Within GW (G0W0 from PBE), zinc-blende GaP [F-43m] (-1% uniaxial strain along [110]) is found to have a calculated direct band gap of 2.733 eV. As measured, unstrained GaP (zincblende, F-43m) has a smallest direct gap of 2.8 eV (0 K). CdMg2ZnS3Se [Cm] (+1.2% biaxial strain in the (001) plane) was studied in LDA, where its calculated direct band gap equals 1.740 eV. Within GW (G0W0 from PBE), InGa₂AlP₄ [Amm2, No. 38] ((100) plane strained biaxially by -3%, remaining dimensions unchanged) is found to have a calculated direct band gap of 1.759 eV. Within GW (G0W0 from PBE), γ-GaSe [R3m] is found to have a calculated direct band gap of 1.707 eV. In the lab, it shows a band gap of 2.01 eV (295 K, photoluminescence peak). Within HSEsol, Li₂InGaO₄ [C2/m, No. 12] is found to have a calculated direct band gap of 4.675 eV. InGa₂PAs₂ [Imm2, No. 44] (biaxial ε∥ = -3%, (001) plane) was studied in HSE06@PBE, where its calculated direct band gap equals 1.176 eV. TiWO₅ [Pm, No. 6] (-2.4% [001] uniaxial strain) was studied in PBEsol, where its calculated direct band gap equals 1.458 eV. HP3-SiS₂ (biaxial ε∥ = -0.8%, (001) plane) was studied in HSE06@PBE, where its calculated direct band gap equals 4.379 eV. Li₂TaAsO₆ [P4/m, No. 83] was studied in HSE06, where its calculated direct band gap equals 3.068 eV. Within GW (G0W0 from PBE), zinc-blende AlP [F-43m] (+3.38% shear strain between [110] and [001]) is found to have a calculated direct band gap of 4.136 eV. When unstrained AlP (F-43m) is measured, the smallest direct gap is 3.62 eV (experimental value from Madelung's handbook). Within GW (G0W0 from PBEsol), BaMg2P2 [P-3m1] is found to have a calculated direct band gap of 2.502 eV. Within HSE06@PBE, Cs₃YI₃Br₃ [R3m, No. 160] (at 1 GPa) is found to have a calculated direct band gap of 4.784 eV.